Crystal	Space group	Case	Theory	Remark	Result	expt.
Ba-Cu-Pd-Sn compound Ba$_2$CuPdSn$_6$	Amm2, #38	-	PET-MAD-S 1.6 (machine-learned potential)	-	shear modulus (VRH average) 23.34 GPa; Young's modulus (Voigt–Reuss–Hill average) 61.22 GPa; maximum zone-centre vibrational frequency of the computational cell 171.1 cm-1; formation energy referenced to the I4mm phases of BaPdSn$_3$ and BaCuSn$_3$ -3.250 meV/atom; Voigt-Reuss-Hill Poisson ratio ν$_{VRH}$ 0.311; longitudinal acoustic velocity (polycrystalline average) 3.464 km/s	-
niobium vanadium ruthenium carbide (NbVRuC)	P-6m2, #187	-	r²SCAN	-	room-temperature resistivity 60.0 μΩ cm	-
Mo-Al compound Mo$_2$Al	Fmmm, #69	-	PET-MAD-S 1.6 (machine-learned potential)	-	bulk elastic modulus 185 GPa	-
hafnium titanium tin oxide (HfTiSnO$_6$)	P312, #149	1.5 GPa	r²SCAN	without LO-TO splitting	highest optical phonon frequency at Γ 737 cm-1	-
Ag-Al compound Ag$_5$Al$_3$	P4/mmm, #123	-	HSE06	-	near-Fermi-level density of states (DOS, window half-width ≈ 0.2 eV) 0.217 states/eV per atom	-
copper tin sulfide (Cu$_2$SnS$_3$)	Imm2, #44	+2% (001) biaxial strain	r²SCAN	-	lowest optical-branch frequency at the BZ center (negative for an imaginary mode) 64.53 cm-1	-
GaAsO$_4$	I-4, #82	-	r²SCAN	-	atomic volume 16.3 Å^3/atom	GaAsO4 (P3121): volume = 13.63 Å³/atom (293 K, diffraction)
Ta-Cu compound TaCu$_3$	P6$_3$/mmc, #194	-	PET-OMat-S (machine-learned potential)	-	atomic volume 13.5 Å^3/atom	-
HfRuI6	P-31m	-	HSE06+D3	without LO-TO splitting	highest optical phonon frequency at Γ 208 cm-1	-
Al$_3$PSb$_2$	P3m1, #156	under uniaxial strain of +0.8% in the [0001] direction	PET-OMAD-S (machine-learned potential)	-	E$_{strain}$ 0.504 meV/atom; uniaxial stress (+ tensile, − compressive) 0.786 GPa	-
Nb3B2	P4/mbm	-	AM05	-	atomic volume 12.5 Å^3/atom	-
PbS2	Pa-3	-	HSE06	-	theoretical VBM–CBM gap 1.42 eV	-
Zn$_3$CdSe$_3$Te	P3m1, #156	-	Stillinger-Weber (force field)	without LO-TO splitting	highest optical phonon frequency at Γ 323 cm-1	-
Ag-Au-Al compound AgAu$_2$Al	P6$_3$/mmc, #194	-	PBEsol	-	atomic volume 17.5 Å^3/atom	-
Sn$_2$GeSi$_5$	Pmm2, #25	-	HSE06	-	theoretical VBM–CBM gap 0.59 eV	-
Mg2Y2AgAu3	I4mm	-	vdW-DF	-	near-Fermi-level density of states (DOS, window half-width ≈ 0.2 eV) 0.533 states/eV per atom	-
barium magnesium bismuth oxide (BaMg$_2$Bi$_2$O$_8$)	R-3, #148	-	G0W0+BSE	-	binding energy of the first direct exciton 0.660 eV; lowest bright exciton energy 2.625 eV; n$_{BSE}$(589 nm) 2.165	-
CoGe	Pnma	-3% biaxial strain in the (010) plane	PBEsol	-	lowest optical-branch frequency at the BZ center (negative for an imaginary mode) 104.0 cm-1	-
AsOCl	P4/nmm, #129	-	r2SCAN+D3(BJ)	-	E$_f$ -0.86 eV/atom	-
Al$_4$NP$_3$	Amm2, #38	-	r2SCAN+rVV10	doubtful: the gap is so narrow that the bands may be crossed or inverted	theoretical minimum direct band gap 0.052 eV	-
Ta2Nb2C3	R3m	-	r²SCAN	doubtful	room-temperature resistivity 77.1 μΩ cm	-
Hf-Zr-In compound HfZrIn	P4/nmm, #129	-	PET-OMat-S (machine-learned potential)	-	atomic volume 23.4 Å^3/atom	-
potassium titanium hydride (K$_2$TiH$_5$)	P4/mmm, #123	-	PET-OMat-S (machine-learned potential)	-	maximum zone-centre vibrational frequency of the computational cell 1798 cm-1	-
K$_4$IClBr$_2$	I-4, #82	+0.75% (001) biaxial strain	PBEsol	-	atomic volume 49.3 Å^3/atom	-